{"formula": "tetragonal MnRu₃", "sg": "#123", "xc": "DFT (PBE)", "remark": "doubtful: it includes the strain energy of another functional's geometry", "formation energy from the elements [eV atom⁻¹]": 0.12}
{"formula": "CaTiO3", "sg": "P4mm", "xc": "DFT (r2SCAN)", "atomic volume [A^3/atom]": 11.7, "experiment": "CaTiO3 (Pnma): volume 11.18 Å³/atom (diffraction)"}
{"formula": "tetragonal PdNi₂", "sg": "#139", "xc": "EAM (force field)", "compression modulus [GPa]": 151}
{"formula": "monoclinic InGaPSb", "sg": "#6", "case": "+1.5% (001) biaxial strain", "xc": "DFT-LDA", "DOS near E_F (about ±0.2 eV) [states/eV per atom]": 0.088}
{"formula": "rhombohedral ordered Ge₀.₁₂₅Si₀.₈₇₅", "sg": "#160", "case": "-3% [0001] uniaxial strain", "xc": "PET-OMat-S (machine-learned potential)", "atomic volume [A^3/atom]": 20.4}
{"formula": "rhombohedral ZrNb₅N₆", "sg": "#155", "xc": "DFT (PBEsol)", "formation energy from the elements [eV atom⁻¹]": -1.45}
{"formula": "tetragonal GaBP₂", "sg": "#115", "case": "P = 5 GPa", "xc": "hybrid DFT (HSE06)", "calculated band gap [eV]": 0.89}
{"formula": "orthorhombic CaZn₃Se₄", "sg": "#38", "xc": "HSE06@PBE", "calculated band gap [eV]": 2.17}
{"formula": "cubic magnesium difluoride", "sg": "#205", "xc": "DFT-LDA", "D_calc [g/cm³]": 3.601, "mean NN distance [Å]": 1.986, "a [Å]": 4.862, "shortest Mg–X distance (X any atom) [Å]": 1.986, "experiment": "MgF2 (sellaite, P42/mnm): density 3.15 g/cm³ (298 K)"}
{"formula": "monoclinic Hf₃CN₂", "sg": "#12", "xc": "PET-OMAD-S (machine-learned potential)", "VRH shear modulus G [GPa]": 167.2, "VRH Young's modulus [GPa]": 410.9, "Poisson's ratio from the Hill-averaged bulk and shear moduli": 0.229, "longitudinal sound speed in the polycrystalline material [km s⁻¹]": 5.897, "speed of sound (shear waves, polycrystal) [km s⁻¹]": 3.498, "elastic Debye temperature θ_D [K]": 508.7}
{"formula": "orthorhombic MgZn₂Te₃", "sg": "#44", "case": "+1% (001) biaxial strain", "xc": "HSE06+D3(BJ)-ATM", "calculated direct band gap [eV]": 2.418}
{"formula": "rhombohedral SnCdSeTe", "sg": "#160", "case": "constrained to the SnGeSeTe lattice", "xc": "rev-vdW-DF2", "DOS near E_F (about ±0.2 eV) [states/eV per atom]": 0.178, "avg. Fermi velocity v_F [10⁵ m/s]": 5.278}
{"formula": "tetragonal niobia", "sg": "#139", "xc": "MACE-MPA-0 (machine-learned potential)", "atomic volume [A^3/atom]": 19.4, "experiment": "Nb2O5 (C2/c): volume 11.91 Å³/atom (diffraction)"}
{"formula": "orthorhombic ordered Zr₀.₅Ti₀.₅Si₂", "sg": "#22", "case": "+1.6% (010) biaxial strain", "xc": "DFT (r2SCAN)", "maximum distance from Si to its first-shell neighbors [Å]": 3.333, "out-of-plane strain normal to (010) [%]": -0.346}
{"formula": "rocksalt strontium monoselenide", "case": "+2% (001) biaxial strain", "xc": "WC", "calculated band gap [eV]": 2.08, "experiment": "unstrained SrSe (NaCl type, Fm-3m): band gap 3.81 eV (single crystal, 2 K, indirect, X conduction band to Gamma valence band)"}
{"formula": "monoclinic LiAlSbNbO₆", "sg": "#6", "xc": "MACE-MPA-0+D3(BJ) (machine-learned potential)", "lowest Γ-point phonon frequency excluding acoustic modes (imaginary reported as negative) [cm^-1]": -131.7}
{"formula": "Co2GaAl", "sg": "P4/mmm", "case": "+1.6% biaxial strain in the (100) plane", "xc": "PET-MAD-S 1.6 (machine-learned potential)", "lowest Γ-point phonon frequency excluding acoustic modes (imaginary reported as negative) [cm^-1]": 187.5}
{"formula": "VNbO4", "sg": "Cmmm", "case": "+1% biaxial strain in the (001) plane", "xc": "MACE-MPA-0 (machine-learned potential)", "atomic volume [A^3/atom]": 11.8}
{"formula": "tetragonal MnCoNi₆", "sg": "#123", "case": "+3% (001) biaxial strain", "xc": "DFT (PBE)", "out-of-plane strain normal to (001) [%]": -3.367}
{"formula": "InAl2Sb2As", "sg": "Imm2", "xc": "DFT (r2SCAN)", "formation energy from the elements [eV atom⁻¹]": -0.34}
{"formula": "monoclinic ordered Hf₀.₅Ti₀.₅S₂", "sg": "#7", "xc": "TPSS", "calculated band gap [eV]": 0.54}
{"formula": "monoclinic ordered Ga₀.₅Al₀.₅Sb", "sg": "#8", "case": "[100]–[010] shear strain: +4.5%", "xc": "HSE06@PBE", "calculated direct band gap [eV]": 0.948}
{"formula": "tetragonal TbY₂O₄Cl", "sg": "#123", "xc": "SevenNet-0 (machine-learned potential)", "lowest Γ-point phonon frequency excluding acoustic modes (imaginary reported as negative) [cm^-1]": -74.44}
{"formula": "rutile-type ruthenium oxide", "case": "+1.2% (001) biaxial strain", "xc": "r²SCAN+rVV10", "calculated band gap [eV]": 0.00, "experiment": "unstrained RuO2 (P42/mnm): band gap 0 eV (a metal, no gap)"}
{"formula": "CrMnB4", "sg": "Pmmm", "case": "on the lattice of NbMnB4", "xc": "DFT (r2SCAN)", "total magnetic moment per atom [μB per atom]": 0.36}
{"formula": "Ag5NiSn2", "sg": "Pm", "case": "+2.4% biaxial strain in the (100) plane", "xc": "DFT (PBEsol)", "atomic volume [A^3/atom]": 17.5}
{"formula": "trigonal Mg₂Zn₂S₃Se", "sg": "#156", "xc": "DFT (PBEsol)", "reciprocal of the direction-averaged inverse hole effective mass [mₑ]": 0.415}
{"formula": "Al4TeSe2S", "sg": "P3m1", "xc": "SevenNet-l3i5+D3(BJ) (machine-learned potential)", "atomic volume [A^3/atom]": 25.7}
{"formula": "MoTe₄Br", "case": "isolated sheet, in-plane uniaxial ε = +1%, ⊥ shortest lattice translation", "xc": "DFT (r2SCAN)", "elastic strain energy [meV/atom]": 0.084, "uniaxial stress (tension positive) [N/m]": 0.066}
{"formula": "B82 Ni₂In", "case": "P = 2 GPa", "xc": "PET-OMat-S (machine-learned potential)", "atomic volume [A^3/atom]": 13.8, "experiment": "Ni2In (P63/mmc) at ambient pressure: volume 13.56 Å³/atom (diffraction)"}
{"formula": "CuGa2O4", "sg": "Fd-3m", "xc": "revPBE", "remark": "not the ground state", "largest atomic spin magnetic moment [μB]": 0.565}
{"formula": "rhombohedral Ca₂LaFeO₆", "sg": "#148", "xc": "DFT (PBE)", "a [Å]": 5.870, "lattice constant c [Å]": 13.59, "D_calc [g/cm³]": 4.556, "mean NN distance [Å]": 2.035, "shortest center-to-vertex distance in the Fe coordination polyhedron [Å]": 1.889, "maximum distance from Fe to its first-shell neighbors [Å]": 1.889}